1. BNbO4 (I-4): DFT-r2SCAN (remark: without LO-TO splitting) highest-frequency Γ mode without LO–TO splitting 1134 cm⁻¹
2. Mg2B2C (C2/m): DFT-PBEsol average volume per atom 13.1 A^3/atom
3. RbCsMgBrCl3 (I4mm), +1% biaxial strain in the (001) plane: PBEsol+D3(BJ)+SOC average volume per atom 29.4 A^3/atom
4. MnP-type NiSi (Pnma), +1.5% uniaxial strain along [010]: DFT-r2SCAN density of states N(E) averaged over approximately EF ± 0.2 eV 0.249 states/eV per atom, strain energy per atom 1.220 meV per atom, uniaxial normal stress (compression negative) 2.247 GPa
5. ordered In0.5Al0.5P (P-4m2), +3% biaxial strain in the (100) plane: DFT-r2SCAN computed electronic band gap 1.47 eV; vs expt.: In0.5Al0.5P (zincblende random alloy, F-43m): smallest direct gap = 2.6 eV (film, low-temperature optical absorption)
6. TlCdAsCl6 (P312): DFT-r2SCAN lowest optical-branch frequency at the BZ center (negative for an imaginary mode) 28.30 cm⁻¹, ε∞ (isotropic average) 3.658, n∞ (orientational average) 1.913, birefringence (ne − no) -0.071
7. Nb5Ga (P2/m): DFT-HSE06 E_f -0.17 eV/atom
8. SrHfCu4Al2 (P-6m2): MACE-MPA-0 (machine-learned potential) (remark: without LO-TO splitting) highest-frequency Γ mode without LO–TO splitting 295 cm⁻¹
9. InAl3AsSb3 (Cm), +2% biaxial strain in the (001) plane: r²SCAN+D4 average volume per atom 29.3 A^3/atom
10. NaAgYInI6 (R3): PET-OMat-S (machine-learned potential) C44 4.89 GPa, highest phonon frequency at q = 0 for the cell used in the calculation 149.2 cm⁻¹, enthalpy of mixing ΔH_mix from the R3 end members Na2YInI6 and Ag2YInI6 0.779 meV per atom, Voigt-Reuss-Hill Poisson ratio ν_VRH 0.375, longitudinal wave speed cL in a polycrystal 2.109 km/s, vt (polycrystal) 0.942 km/s
11. ZnAs (P-1), on the lattice of ZnP: DFT-r2SCAN ⟨dNN⟩ 2.341 Å, mean bond length between the As site and its 5 nearest neighbours 2.451 Å
12. VNi6Bi (P4/mmm), -3% biaxial strain in the (001) plane, other dimensions held: HISS density of states N(E) averaged over approximately EF ± 0.2 eV 0.431 states/eV per atom, strain energy per atom 32.23 meV per atom, avg. in-plane stress (+ = tension) -15.68 GPa